tetragonal In2GaP2Sb (space group No. 119), Zn_In, 1 in every 10 substituted
functional: r²SCAN
a-axis length: 4.144 Å
c-axis lattice parameter: 18.23 Å
mean dopant–neighbour distance over the 4 closest atoms: 2.502 Å
relative change in mean atomic volume: -1.935 %

monoclinic PdIn (space group No. 12)
functional: GAM
N(E) within ~0.4 eV of EF: 0.377 states/eV per atom

tetragonal Cs2PbF2Cl2 (space group No. 139)
functional: DFT-LDA
effective mass of electrons: 0.52 mₑ

rhombohedral Cd5STe4(11-20) surface (space group No. 160), film 9.0 angstroms in thickness
functional: SevenNet-0 (machine-learned potential)
E_surf: 0.14 J/m2

Ca2Pd6Sn (space group P-3m1)
functional: GGA-PBEsol
volume: 18.5 Å3/atom

orthorhombic magnesium sulfide (space group No. 59)
functional: HSE
theoretical width of the largest electronic gap close to EF: 4.426 eV
theoretical occupied-unoccupied gap: 4.426 eV

tetragonal germanium diselenide (space group No. 122), Bi_Ge, 1 in every 16 substituted
functional: DFT-LDA
remark: doubtful: the moment doesn't fit the electron count, so bands are partly filled on this k-mesh
total spin magnetic moment of the cell: 0.755 μ_B
largest on-site spin moment: 0.154 μ_B

triclinic Ti2Ta4Nb (space group No. 2), Ta_Ti⁰, 35-site supercell, all Δμ = 0 relative to the elemental phases
functional: BEEF-vdW
remark: doubtful: it includes the strain energy of another functional's geometry
energy of formation: 0.00 eV

trigonal Ru4Rh3Co5 (space group No. 156), Pt_Rh (site 1 of 3), 8.33% Pt-doped
functional: r²SCAN
N(E) within ~0.4 eV of EF: 1.037 states/eV per atom
degree of spin polarisation around EF: -10.43 %
total spin magnetic moment of the cell: 42.1 μ_B
largest on-site spin moment: 2.087 μ_B

AlB2-type thorium disilicide
functional: GGA-PBEsol
formation enthalpy: -0.69 eV per atom
observed: formation enthalpy -0.6015 eV/atom (hexagonal, 298 K)

monoclinic SnGe11 (space group No. 6), V_Ge⁰ (site 2 of 11), Sn-rich limit, 24-atom supercell
functional: r²SCAN
remark: doubtful: a label or description may not fit the structure that was computed
energy of formation: 1.79 eV

pyrite-type GeN2(110) surface, film 9.9 angstroms in thickness
functional: WC
electron work function: 5.00 eV

stannite Cu2ZnGeS4 (space group I-42m), Ir substituting for Zn, 1 in 4
functional: HSE
theoretical occupied-unoccupied gap: 0.000 eV

orthorhombic TaPtTe5 (space group No. 63)
functional: PET-MAD-S 1.6 (machine-learned potential)
remark: doubtful: it includes the strain energy of another functional's geometry
formation enthalpy: -0.39 eV per atom

tetragonal Mg2CdZn2Te5 (space group No. 119)
functional: r²SCAN
a-axis length: 4.468 Å
c-axis lattice parameter: 31.98 Å

monoclinic TiAg2Cu3Al4(010) surface (space group No. 8), film 6.2 angstroms in thickness
functional: optPBE-vdW
remark: doubtful: it includes the strain energy of another functional's geometry
E_surf: 1.07 J/m2

monoclinic Pt2CuAgBi4 (space group No. 10)
functional: SOGGA
N(E) within ~0.4 eV of EF: 0.395 states/eV per atom
ΔH_mix relative to PtAgBi2 (P-3m1) and PtCuBi2 (P-3m1): 13.75 meV per atom

Fe5Co7Pt2 (space group C2/m), neutral Co-on-Fe antisite (next to 8 Co), 28-atom cell, from the pure elements
functional: PET-OMat-S (machine-learned potential)
energy of formation: 0.39 eV

orthorhombic InCrS3 (space group No. 36), ultrathin sheet, 2 layers thick
functional: MS1
theoretical E_gap: 1.70 eV

orthorhombic zirconium titanate (space group No. 31)
functional: MS2
theoretical E_gap: 3.08 eV
observed: ZrTiO4 (alloy, Pbcn): band gap 3.65 eV (diffuse reflectance at room temperature)

orthorhombic InGaPSb(100) surface (space group No. 25), film 14.7 angstroms in thickness
functional: HSE
valence band maximum below the vacuum level: 4.80 eV

orthorhombic AuAg2 (space group No. 70), Zn_Ag (next to 8 Ag and 4 Au), 1 in every 16 substituted
functional: r²SCAN
a-axis length: 5.853 Å
unit-cell parameter b: 5.858 Å
c-axis lattice parameter: 24.13 Å
mean dopant–neighbour distance over the 12 closest atoms: 2.867 Å
relative change in mean atomic volume: -0.784 %

monoclinic TiSiNbGe3 (space group No. 5)
functional: GGA-PBEsol
Debye temperature (elastic): 518.8 K

monoclinic InGa3AsSb3(010) surface (space group No. 8), film 13.8 angstroms in thickness
functional: HSE
theoretical E_gap: 0.00 eV

Ga7P3As3Sb (space group Imm2), Si substituting for As (site 2 of 3), 1 in 6
functional: HSE
theoretical width of the largest electronic gap close to EF: 1.103 eV
theoretical occupied-unoccupied gap: 0.000 eV

tetragonal titanium orthosilicate(100) surface (space group No. 113), film 10.9 angstroms in thickness
functional: TM
valence band maximum below the vacuum level: 7.63 eV

trigonal ZnSnWO6 (space group No. 163)
functional: r²SCAN
volume: 11.2 Å3/atom

trigonal In2Ga2P3As (space group No. 156)
functional: GGA-PBEsol
theoretical occupied-unoccupied gap: 0.158 eV
theoretical width of the largest electronic gap close to EF: 0.229 eV

triclinic Ge7Si7C2 (space group No. 1), Co_Si (site 2 of 7), 1 in every 14 substituted
functional: DFT-LDA
theoretical occupied-unoccupied gap: 0.000 eV

Ru2CoNi3Al6 (space group P3m1), neutral Ni vacancy (site 1 of 3), 36-atom cell, from the pure elements
functional: rev-vdW-DF2
remark: doubtful: it includes the strain energy of another functional's geometry
energy of formation: 0.80 eV

orthorhombic Ru2PtCuAl2 (space group No. 65)
functional: mBEEF
N(E) within ~0.2 eV of EF: 0.749 states/eV per atom

rhombohedral Ga7Te10 (space group No. 155)
functional: DFT-LDA
remark: doubtful: it includes the strain energy of another functional's geometry
formation enthalpy: -0.30 eV per atom
observed: formation enthalpy -958 kJ/mol (relying on a tabulated enthalpy of Ga₂Te₃, at 298 K, by the electromotive force method)